{"compound": "InAl2BN4", "space_group": "P3m1", "method": "DFT-LDA", "mean atomic volume [Å³ per atom]": 10}
{"compound": "BaCaTi2O6", "space_group": "P4/mmm", "method": "GGA-PBE", "mean atomic volume [Å³ per atom]": 12}
{"compound": "ZrHfGe2Si2", "space_group": "C2", "method": "GGA-PBE", "mean atomic volume [Å³ per atom]": 17}
{"compound": "GeBi4Te7", "space_group": "P-3m1", "system": "-1.5% uniaxial strain along [0001]", "method": "rev-vdW-DF2", "mean atomic volume [Å³ per atom]": 33}
{"compound": "Ga5P4As", "space_group": "R3m", "method": "PET-MAD-S 1.6 (machine-learned potential)", "mean atomic volume [Å³ per atom]": 21}
{"compound": "HfZr3C2N2", "space_group": "Pmm2", "method": "GGA-PBEsol", "mean atomic volume [Å³ per atom]": 12}
{"compound": "GaN5O14", "space_group": "I-4", "measured": "GaN5O14 (C2): volume 12.78 Å³/atom (173 K, diffraction)", "method": "rev-vdW-DF2", "mean atomic volume [Å³ per atom]": 13}
{"compound": "SrCaSn2O6", "space_group": "Fm-3m", "method": "GGA-PBEsol", "mean atomic volume [Å³ per atom]": 13}
{"compound": "Si5CGe4", "space_group": "R3m", "system": "+1% biaxial strain in the (0001) plane", "method": "GGA-PBE", "mean atomic volume [Å³ per atom]": 20}
{"compound": "MgZnO2", "space_group": "P3m1", "method": "r²SCAN", "mean atomic volume [Å³ per atom]": 12}
{"compound": "MgCd2ZnO4", "space_group": "Pm", "system": "+0.8% biaxial strain in the (100) plane", "method": "GGA-PBEsol", "mean atomic volume [Å³ per atom]": 14}
{"compound": "K2PdC2", "space_group": "P-3m1", "method": "DFT-LDA", "mean atomic volume [Å³ per atom]": 22}
{"compound": "chalcopyrite ZnSnAs2", "space_group": "I-42d", "measured": "volume 25.04 Å³/atom (diffraction)", "method": "revPBE", "mean atomic volume [Å³ per atom]": 28}
{"compound": "CuGaO2", "space_group": "R3m", "measured": "CuGaO2 (R-3m): volume 11.32 Å³/atom (diffraction)", "method": "SevenNet-l3i5 (machine-learned potential)", "mean atomic volume [Å³ per atom]": 12}
{"compound": "Sc2CaHfO6", "space_group": "R-3", "system": "at 3 GPa", "method": "PET-OMAD-S+D3(BJ) (machine-learned potential)", "mean atomic volume [Å³ per atom]": 13}
{"compound": "HfZrMo4", "space_group": "F-43m", "method": "CHGNet 0.3.0 (machine-learned potential)", "mean atomic volume [Å³ per atom]": 18}
{"compound": "KNbO3", "space_group": "P4mm", "system": "-2.4% biaxial strain in the (001) plane", "measured": "unstrained KNbO3 (P4mm): volume 12.98 Å³/atom (diffraction)", "method": "PBE+D3(BJ)", "remark": "doubtful: it relaxed to a cell whose proportions differ from the given one's by over 8%", "mean atomic volume [Å³ per atom]": 13}
{"compound": "PtS2", "space_group": "P-3m1", "system": "-1.6% biaxial strain in the (0001) plane", "measured": "unstrained PtS2 (P-3m1): volume 18.26 Å³/atom (diffraction)", "method": "PET-MAD-S 1.6+D3(BJ) (machine-learned potential)", "remark": "doubtful: it relaxed to a cell whose proportions differ from the given one's by over 8%", "mean atomic volume [Å³ per atom]": 18}
{"compound": "Ga2ScB3N6", "space_group": "P3m1", "method": "GGA-PBE", "mean atomic volume [Å³ per atom]": 9}
{"compound": "Sn3GeSi8", "space_group": "Cm", "system": "+1% uniaxial strain along [010]", "method": "PET-OMAD-S (machine-learned potential)", "mean atomic volume [Å³ per atom]": 24}
{"compound": "K2LiVS4", "space_group": "Fddd", "system": "+2% biaxial strain in the (001) plane", "method": "PET-MAD-S 1.6 (machine-learned potential)", "mean atomic volume [Å³ per atom]": 26}
{"compound": "Li2Cu3F6", "space_group": "C2/m", "method": "GGA-PBEsol", "mean atomic volume [Å³ per atom]": 11}
{"compound": "Cd3TeS2", "space_group": "Cmc21", "method": "PET-OMAD-S (machine-learned potential)", "mean atomic volume [Å³ per atom]": 28}
{"compound": "Pb2Si3C5", "space_group": "C2", "method": "GGA-PBE", "mean atomic volume [Å³ per atom]": 13}